crystal, symmetry, case, theory, remark, result, lab value
ScZn2Te3H, P-6m2, -, r2SCAN meta-GGA, -, enthalpy of formation -0.5 eV per atom, -
GeSiC2, P-6m2, at 4 GPa, revPBE+D3(BJ), -, computed band-gap energy 0.0 eV, -
ordered Hf0.5Zr0.5Ta1.5Nb0.5C3, Cm, -, r2SCAN meta-GGA, -, electronic DOS in a window of about ±0.4 eV centered on the Fermi energy 0.287 states/eV per atom, -
ordered Sr0.5Ca0.5RuO3, Imm2, "+1.5% uniaxial strain along [100], other dimensions held", r2SCAN meta-GGA, -, magnetic moment per atom 0.4 μB/atom, -
Pb2HgSTe2, P3m1, -, DFT (PBEsol), -, enthalpy of formation -0.2 eV per atom, -
BiNbC2, R3m, -, DFT-LDA, -, volume per atom 18 Å^3/atom, -
PbLaFeTiO6, F-43m, -, DFT (PBEsol), -, magnetic moment per atom 0.1 μB/atom, -
Ga3AsP2O12, C2, -1.6% biaxial strain in the (001) plane, r2SCAN meta-GGA, doubtful, harmonic average of the effective mass of holes over crystal directions 3.333 m_0, -
CTi3O8, P3m1, -, DFT (PBE), -, harmonic average of the effective mass of holes over crystal directions 1.770 m_0, -
Pb2NiMoO6, Fm-3m, -, DFT (PBEsol), -, enthalpy of formation -1.4 eV per atom, -
NbFeSb, F-43m, -, r2SCAN meta-GGA, -, volume per atom 17 Å^3/atom, -
hexagonal diamond elemental silicon, -, -, SCAN, -, volume per atom 20 Å^3/atom, Si (Fd-3m): volume = 20.02 Å³/atom (diffraction)
Pd3Ir3GeSi2, P-6, -, rSCAN, -, electronic DOS in a window of about ±0.2 eV centered on the Fermi energy 0.611 states/eV per atom, -
KNbH3, Pm-3m, -2% biaxial strain in the (111) plane, PET-OMAD-S (machine-learned potential), -, volume per atom 12 Å^3/atom, -
Sn2S3Se, Imm2, -, DFT (PBEsol), -, cell length a 7.351 Å; cell parameter along the b axis 7.459 Å; length of lattice vector c 10.45 Å; mass per unit volume 4.784 g/cm³; mean nearest-neighbour distance 2.592 Å, -
tetragonal TiRh, -, -2% biaxial strain in the (110) plane, LDA+SOC, -, electronic DOS in a window of about ±0.2 eV centered on the Fermi energy 1.269 states/eV per atom; average vF 3.482 10⁵ m/s, -
NbWCo6, P-6m2, spins alternating (0001) planes, DFT (PBE), -, magnetic moment per atom 0.0 μB/atom, -
WC-type vanadium(IV) carbide, -, -2% biaxial strain in the (0001) plane, MACE-MPA-0 (machine-learned potential), -, min. optical phonon freq. at Γ (imag. as negative) 505.3 cm-1, -
B2NP, Amm2, -, GFN1-xTB (tight binding), -, computed band-gap energy 0.8 eV, -
GaAl2P2Sb, P3m1, -, MACE-MPA-0 (machine-learned potential), -, C44 32.15 GPa; νH 0.299; HV (empirical estimate) 5.191 GPa; longitudinal wave velocity of the polycrystalline aggregate 5.741 km/s; vt (polycrystal) 3.076 km/s; Debye temperature (elastic) 357.5 K, -
Ti6GaAs, P-6m2, +2% biaxial strain in the (0001) plane, SevenNet-l3i5 (machine-learned potential), -, volume per atom 16 Å^3/atom, -
CrMnSi2, P21, "+3% uniaxial strain along [010], other dimensions held", DFT (PBE), -, electronic DOS in a window of about ±0.2 eV centered on the Fermi energy 0.769 states/eV per atom; spin polarization near the Fermi level 3.09 %; maximum local spin moment 1.341 μ_B; uniaxial stress σ (positive in tension) 9.184 GPa, -
MoSnSe4, Imma, -, RPBE, -, electronic DOS in a window of about ±0.4 eV centered on the Fermi energy 0.540 states/eV per atom, -
AgCu4, C2/m, +1% biaxial strain in the (100) plane, DFT-LDA, -, electronic DOS in a window of about ±0.2 eV centered on the Fermi energy 0.299 states/eV per atom, -